GFN1-xTB (tight binding) run on AlB4N4As (Cm) finished: elastic Debye temperature = 471.1 K
r2SCAN run on 4H-germanium finished: elastic Debye temperature = 376.1 K; vs experimental value: Ge (cubic, Fd-3m): Debye temperature = 366 K (300 K)
GFN1-xTB (tight binding) run on rock salt gallium mononitride (No. 225) finished: elastic Debye temperature = 490.1 K; vs experimental value: GaN (wurtzite, P63mc): Debye temperature = 600 K
PBEsol run on trigonal Mg3STe2 (No. 156) finished: elastic Debye temperature = 211.9 K
PBEsol run on nickel (Ni) finished: elastic Debye temperature = 519.1 K; vs experimental value: Debye temperature = 474 K (from elastic constants, room-temperature elastic data)
PBE run on trigonal Zn2SeTe (No. 156) finished: elastic Debye temperature = 236.8 K
PBEsol run on tetragonal MgAl (No. 123) finished: elastic Debye temperature = 476.8 K
PBEsol run on Cd5MgS3Se3 (P3m1) finished: elastic Debye temperature = 207.2 K
PBE run on hexagonal SiGe (No. 187) finished: elastic Debye temperature = 445.5 K
optB88-vdW run on orthorhombic SnSi2Ge3 (No. 44) finished: elastic Debye temperature = 359.7 K
PBE run on diamond cubic Si (Fd-3m) finished: elastic Debye temperature = 627.1 K; vs experimental value: Debye temperature = 645 K (compiled low-temperature limit)
revPBE+D3(BJ) run on chalcopyrite ZnGeP2 (I-42d) finished: elastic Debye temperature = 432.8 K; vs experimental value: Debye temperature = 428 K (low-temperature limit, T to 0 K)